DFT results

| Compound | Space group | System | Functional | Result | experiment |
|---|---|---|---|---|---|
| Sc7Zr2S11 | C2/m | - | r²SCAN+rVV10 | V/N 18.9 Å3/atom | - |
| FeNi3Ge4 | Pm | (011) surface | DFT-r2SCAN | surface energy 1.39 J/m^2 | - |
| Na2O6OsSn | C2/m | - | DFT-r2SCAN | V/N 11.9 Å3/atom | - |
| Ag3Cl6Ru | R-3 | - | r²SCAN+rVV10 | V/N 21.5 Å3/atom | - |
| Ni2O7Tl2 | Fd-3m | - | DFT-r2SCAN | formation enthalpy -0.86 eV per atom | - |
| Fe4Ge3Hf4Si4 | I4/mmm | - | DFT-r2SCAN | net spin moment 0.00 μB/atom | - |
| Mn4ScTa | F-43m | - | DFT (LDA) | volumetric mass density 9.77 g/cm³; energy above the lowest-energy combination of other phases 15 meV per atom; total density of states (TDOS) at E_F 1.25 per eV per atom | - |
| Bi3SbTe6 | Pm | - | r²SCAN+rVV10 | V/N 34.5 Å3/atom | - |
| Ag2HfO3 | R3 | - | DFT-r2SCAN | theoretical smallest direct band-gap energy E_g,dir 1.45 eV | - |
| HgK2Sn | Cmcm | - | r²SCAN+rVV10 | formation enthalpy -0.32 eV per atom | - |
| DyFe8Mo4 | I4/mmm | - | DFT-r2SCAN | volumetric mass density 8.95 g/cm³; energy above the lowest-energy combination of other phases 74 meV per atom; total density of states (TDOS) at E_F 0.62 per eV per atom | - |
| TiO2 | P-31m | - | DFT-r2SCAN | V/N 10.2 Å3/atom | TiO2 (P42/mnm): volume 10.39 Å³/atom (300 K, diffraction) |
| O6Ti2W | P21/m | - | r²SCAN+U | net spin moment 0.00 μB/atom | - |
| Ca2Ge5La3 | Cmcm | - | DFT-r2SCAN | total density of states (TDOS) at E_F 0.47 per eV per atom | - |
| F6MoNa3 | P21/c | - | DFT-HSE06 | theoretical energy band gap 4.39 eV | - |
| Cu2Ge2RhSi2Ti2 | P212121 | - | DFT-r2SCAN | net spin moment 0.00 μB/atom | - |
| AcN | Fm-3m | - | DFT-r2SCAN | net spin moment 0.00 μB/atom | - |
| Ag6BaF24K4 | P1 | - | DFT-r2SCAN | formation enthalpy -1.94 eV per atom | - |
| AsSSi | P-1 | - | r²SCAN+rVV10 | V/N 23.2 Å3/atom | - |
| Lu2ScFe2Si3 | Cmcm | - | DFT-r2SCAN | formation enthalpy -0.66 eV per atom | - |
| BaCuO2 | Cmcm | - | r²SCAN+U | V/N 16.5 Å3/atom | - |
| AsP3Sc5 | Cm | - | DFT-HSE06 | V/N 20.6 Å3/atom | - |
| rutile MoO2 | P42/mnm | - | DFT-HSE06 | largest atomic magnetic moment 0.87 μ_B; saturation magnetization 0.00 T | - |
| beta-Bi2Pd | - | - | DFT-r2SCAN | elastic shear modulus 13 GPa; elastic modulus 37 GPa | - |
| B11O3S9 | P3 | - | DFT-HSE06 | theoretical energy band gap 3.54 eV | - |
| Fe4Ge3 | P-4m2 | - | DFT-r2SCAN | formation enthalpy 0.01 eV per atom | - |
| CuRhTa | I4mm | - | DFT-r2SCAN | formation enthalpy -0.31 eV per atom | - |
| HfMnNiSi2Ti | P21/m | - | r²SCAN+rVV10 | net spin moment 0.00 μB/atom | - |
| MoN4TiZn2 | I4/mmm | - | DFT-r2SCAN | formation enthalpy -0.46 eV per atom | - |
| MnVSe3F | C2/m | - | r²SCAN+rVV10 | volumetric mass density 5.30 g/cm³; energy above the lowest-energy combination of other phases 38 meV per atom; atomisation energy per atom 4.22 eV per atom; total density of states (TDOS) at E_F 0.32 per eV per atom | - |
| Nb2Se9V | P-1 | (010)-oriented surface | r²SCAN+rVV10 | surface energy 0.47 J/m^2 | - |
| Mg5Sb2Si | I-4m2 | - | DFT-r2SCAN | elastic shear modulus 28 GPa; elastic modulus 70 GPa | - |